DFT results

## Cd4 S5 Zn1 (I4̄, no. 82)
r²SCAN+rVV10 results
shear modulus: 19 GPa
Young's modulus: 52 GPa

## La4 Mg2 P3 S2 (P3̄m1, no. 164)
r²SCAN+rVV10 results
shear modulus: 48 GPa
Young's modulus: 119 GPa

## Y2AlTeSeBr3Cl2 (C2)
DFT (r2SCAN) results
shear modulus: 5 GPa
Young's modulus: 12 GPa

## H2 Hf2 N1 (P3̄m1, no. 164)
DFT (PBEsol) results
shear modulus: 85 GPa
Young's modulus: 224 GPa

## Al4 B4 Mo1 W3 (Imm2, no. 44)
DFT (r2SCAN) results
shear modulus: 156 GPa
Young's modulus: 385 GPa

## Hf1 N1 Nb1 O1 S2 (P2₁, no. 4)
r²SCAN+rVV10 results
shear modulus: 66 GPa
Young's modulus: 175 GPa

## Ag1 Ba3 La1 Mn2 O9 (P321, no. 150)
DFT (r2SCAN) results
shear modulus: 51 GPa
Young's modulus: 133 GPa

## BaHo2PdO5 (P4/mbm)
DFT (r2SCAN) results
shear modulus: 73 GPa
Young's modulus: 189 GPa

## C1 Ca1 O3 Y3 (Pm3̄m, no. 221)
DFT (r2SCAN) results
shear modulus: 106 GPa
Young's modulus: 256 GPa

## ZrPtGe (F-43m)
DFT (r2SCAN) results
shear modulus: 67 GPa
Young's modulus: 175 GPa

## N3 S1 Y4 (R3̄m, no. 166)
r²SCAN+rVV10 results
shear modulus: 104 GPa
Young's modulus: 252 GPa

## Sb2Se5 (P21)
r²SCAN+rVV10 results
shear modulus: 10 GPa
Young's modulus: 22 GPa

## KNaV2Mo2O12 (P1)
r²SCAN+rVV10 results
shear modulus: 31 GPa
Young's modulus: 80 GPa

## chalcopyrite CuBSe₂ (I4̄2d, no. 122)
DFT (r2SCAN) results
shear modulus: 54 GPa
Young's modulus: 137 GPa

## Cr12 O17 (C2, no. 5)
r²SCAN+U results
shear modulus: 111 GPa
Young's modulus: 282 GPa

## B1 Se1 Zr2 (R3̄m, no. 166)
DFT (r2SCAN) results
shear modulus: 94 GPa
Young's modulus: 229 GPa

## Be2 Ge2 Zr3 (Immm, no. 71)
DFT (r2SCAN) results
shear modulus: 106 GPa
Young's modulus: 253 GPa

## Li1 O2 Ti1 (P4̄m2, no. 115)
DFT (r2SCAN) results
shear modulus: 94 GPa
Young's modulus: 231 GPa

## cubic SrF2 (Fm-3m)
r²SCAN+rVV10 results
shear modulus: 36 GPa
Young's modulus: 94 GPa
lab value: shear modulus = 35 GPa (cubic, polycrystal, 293 K), Young's modulus = 90 GPa

## Be2 Mg1 O10 Sc2 Ti2 (P2₁/c, no. 14)
DFT (r2SCAN) results
shear modulus: 103 GPa
Young's modulus: 261 GPa

## Al1 Ga1 H2 Nb2 Ti4 (I4/mmm, no. 139)
DFT (PBEsol) results
shear modulus: 60 GPa
Young's modulus: 159 GPa

## Co4 Fe3 Si1 (Im3̄m, no. 229)
DFT (r2SCAN) results
shear modulus: 120 GPa
Young's modulus: 302 GPa

## ZrSnO4 (I41md)
DFT (r2SCAN) results
shear modulus: 95 GPa
Young's modulus: 247 GPa

## O4 Ta1 Ti1 (Cmmm, no. 65)
DFT (r2SCAN) results
shear modulus: 96 GPa
Young's modulus: 250 GPa